Simulation summary

| Crystal | Space group | System | Theory | Remark | Result | observed |
|---|---|---|---|---|---|---|
| monoclinic N8 Pb3 Si3 | C2 | substitutional sulfur impurity at the nitrogen site (S$_{N}$) (site 1 of 4), 12.5% S doping | r2SCAN | - | a-axis length 9.958 Å; b lattice parameter 7.649 Å; c-axis lattice parameter 6.965 Å; average bond length at the dopant site (2 nearest neighbors) 2.256 Å; relative change in volume per atom 11.03 % | - |
| trigonal Hf1 N2 Zr1 | P$\bar{3}$m1 | substitutional vanadium impurity at the hafnium site, 1 of 8 replaced | r2SCAN | - | a-axis length 3.141 Å; c-axis lattice parameter 10.89 Å; average bond length at the dopant site (6 nearest neighbors) 2.231 Å; relative change in volume per atom -1.349 % | - |
| trigonal As1 In2 Sb1 | P3m1 | substitutional tin impurity at the antimony site (Sn$_{Sb}$) (site 1 of 3), 1 of 9 replaced | r2SCAN | - | a-axis length 4.465 Å; c-axis lattice parameter 22.11 Å; average bond length at the dopant site (4 nearest neighbors) 2.767 Å; relative change in volume per atom -0.049 % | - |
| rutile (titanium dioxide) | - | substitutional chlorine impurity at the oxygen site (Cl$_{O}$), 1 of 16 replaced | PBEsol | - | a-axis length 4.675 Å; c-axis lattice parameter 2.977 Å; average bond length at the dopant site (3 nearest neighbors) 2.370 Å; relative change in volume per atom 4.708 % | - |
| cubic Ag3 Zn1 | Pm$\bar{3}$m | - | PBEsol | - | a-axis length 3.999 Å | - |
| WHfSe2Te2 | P-6m2 | As substituting for Te, 1 in 8 | r2SCAN+D3(BJ) | - | a-axis length 3.494 Å; c-axis lattice parameter 13.81 Å; average bond length at the dopant site (3 nearest neighbors) 2.592 Å; relative change in volume per atom -1.865 % | - |
| monoclinic niobium diarsenide | C2/m | - | PBE | - | a-axis length 9.447 Å; b lattice parameter 3.415 Å; c-axis lattice parameter 7.873 Å; mass density 7.290 g/cm³; mean nearest-neighbour (NN) spacing 2.630 Å; interaxial angle β in the conventional cell 119.4 degrees | a = 9.402, b = 3.395, c = 7.821 Å (powder X-ray diffraction, on the paper's own axes), density 7.41 g/cm³ (monoclinic) |
| NaLiTaNbO6 | R3 | Pb substituting for Li, 1 in 4 | PBE | - | a-axis length 5.540 Å; c-axis lattice parameter 13.88 Å; average bond length at the dopant site (6 nearest neighbors) 2.586 Å; relative change in volume per atom 5.157 % | - |
| trigonal Mo1 N2 W1 | P3m1 | - | LDA | - | a-axis length 2.818 Å; c-axis lattice parameter 11.32 Å | - |
| Rb5H4Cl | I4/mmm | - | PBE | - | a-axis length 10.61 Å; c-axis lattice parameter 6.215 Å; mass density 2.217 g/cm³; mean nearest-neighbour (NN) spacing 2.934 Å; smallest interatomic separation 2.891 Å | - |
| β-quartz-type beryllium fluoride | - | substitutional gallium impurity at the beryllium site (Ga$_{Be}$), 1 of 9 replaced | PBEsol | - | a-axis length 4.893 Å; c-axis lattice parameter 5.503 Å; average bond length at the dopant site (4 nearest neighbors) 1.971 Å; relative change in volume per atom 2.790 % | - |
| orthorhombic Ga1 N2 Sc1 | Pmn2$_1$ | - | PBEsol | - | a-axis length 3.336 Å; b lattice parameter 5.902 Å; c-axis lattice parameter 5.125 Å; mass density 4.696 g/cm³; mean nearest-neighbour (NN) spacing 1.981 Å; smallest interatomic separation 1.951 Å | - |
| hexagonal Mo1 S2 Se2 W1 | P$\bar{6}$m2 | +1.5% biaxial strain in the (0001) plane, indexed on the ordered cell | PBE+D3(BJ) | - | a-axis length 3.262 Å; c-axis lattice parameter 12.35 Å | - |
| monoclinic Ga1 In1 P1 Sb1 | Pm | substitutional lead impurity at the indium site (Pb$_{In}$) (site 1 of 2), 1 of 8 replaced | PBEsol | - | a-axis length 5.999 Å; b lattice parameter 4.231 Å; c-axis lattice parameter 8.544 Å; average bond length at the dopant site (4 nearest neighbors) 2.800 Å; relative change in volume per atom 1.097 % | - |
| molybdenum disulfide | - | sheet | PBE | - | a-axis length 3.185 Å; out-of-plane distance between the outermost atoms 3.126 Å | - |
| GeSb2Te4 | R3m | - | rev-vdW-DF2 | - | a-axis length 4.282 Å; c-axis lattice parameter 41.27 Å; mass density 6.285 g/cm³; mean nearest-neighbour (NN) spacing 2.992 Å; mean layer spacing 13.76 Å | GeSb2Te4 (stable, layered, R-3m): density 6.467 g/cm³ (calculated from lattice parameters) |
| rhombohedral indium fluoride | R$\bar{3}$c | - | PBE | doubtful | a-axis length 5.589 Å | a = 5.419, c = 14.43 Å (VF3 type) |
| tetragonal Cu2 S1 Te1 | P4mm | - | PBE+D3(BJ) | - | a-axis length 3.679 Å; c-axis lattice parameter 5.414 Å; mass density 6.498 g/cm³; mean nearest-neighbour (NN) spacing 2.374 Å; mean layer spacing 5.414 Å | - |
| purple plague (Al$_2$Au) | Fm$\bar{3}$m | substitutional platinum impurity at the gold site (Pt$_{Au}$), 1 of 8 replaced | PBEsol | - | a-axis length 5.988 Å; average bond length at the dopant site (8 nearest neighbors) 2.542 Å; relative change in volume per atom -0.613 % | - |
| orthorhombic H4 Mn1 Na1 | Cmmm | - | PBEsol | - | a-axis length 6.451 Å; b lattice parameter 6.718 Å; c-axis lattice parameter 2.713 Å; mass density 2.315 g/cm³; mean nearest-neighbour (NN) spacing 1.735 Å; smallest interatomic separation 1.618 Å | - |
| TaN | - | (10-10) film, about 8 Å thick | PBE | - | a-axis length 2.922 Å; b lattice parameter 5.223 Å; mean nearest-neighbour (NN) spacing 2.094 Å; out-of-plane distance between the outermost atoms 5.643 Å | - |
| monoclinic Be2 Cd3 S5 | Cm | substitutional bromine impurity at the sulfur site (Br$_{S}$) (site 5 of 5), 1 of 15 replaced | PBE | - | a-axis length 6.683 Å; b lattice parameter 3.859 Å; c-axis lattice parameter 16.89 Å; average bond length at the dopant site (4 nearest neighbors) 2.829 Å; relative change in volume per atom 2.087 % | - |
| fluorite-type barium chloride | - | - | r2SCAN | - | a-axis length 7.334 Å | a = 7.34 Å (fluorite) |
| Cd3ZnS3Se | Ima2 | - | PBEsol | - | a-axis length 8.142 Å; b lattice parameter 8.176 Å; c-axis lattice parameter 11.54 Å | - |
| Bi1 Sb3 Se1 Te5 | - | sheet | PBEsol | - | a-axis length 4.211 Å; b lattice parameter 7.297 Å; out-of-plane distance between the outermost atoms 7.362 Å | - |
| orthorhombic Si4 Ti1 Zr1 | F222 | substitutional niobium impurity at the zirconium site (Nb$_{Zr}$), 1 of 6 replaced | r2SCAN | - | a-axis length 4.931 Å; b lattice parameter 8.461 Å; c-axis lattice parameter 8.731 Å; average bond length at the dopant site (10 nearest neighbors) 2.713 Å; relative change in volume per atom -1.212 % | - |
| trigonal Al3 Ga1 In2 N6 | P3m1 | - | r2SCAN | - | a-axis length 3.252 Å; c-axis lattice parameter 16.02 Å | - |
| hexagonal Ni1 Pd1 | P$\bar{6}$m2 | substitutional gold impurity at the nickel site (Au$_{Ni}$), 1 of 18 replaced | PBEsol | - | a-axis length 2.657 Å; c-axis lattice parameter 4.225 Å; average bond length at the dopant site (12 nearest neighbors) 2.704 Å; relative change in volume per atom 1.391 % | - |
| CSi3 | R3m | As substituting for C, 1 in 7 | PBEsol | - | a-axis length 3.455 Å; c-axis lattice parameter 17.74 Å; average bond length at the dopant site (4 nearest neighbors) 2.430 Å; relative change in volume per atom 7.842 % | - |
| cubic Ag1 Ba2 I1 O6 | Fm$\bar{3}$m | substitutional tellurium impurity at the iodine site (Te$_{I}$), 1 of 4 replaced | PBEsol | - | a-axis length 8.390 Å; average bond length at the dopant site (6 nearest neighbors) 1.954 Å; relative change in volume per atom -0.946 % | - |
| tetragonal Al1 Co2 Ti1 | P4/mmm | substitutional iron impurity at the aluminum site (Fe$_{Al}$), 12.5% Fe doping | PBE | - | a-axis length 4.110 Å; c-axis lattice parameter 2.933 Å; average bond length at the dopant site (8 nearest neighbors) 2.508 Å; relative change in volume per atom 0.013 % | - |
| SnSi4C5 | P3m1 | Ga substituting for Si (site 3 of 4), 8.33% Ga | r2SCAN | - | a-axis length 3.182 Å; c-axis lattice parameter 13.15 Å; average bond length at the dopant site (4 nearest neighbors) 2.042 Å; relative change in volume per atom 1.009 % | - |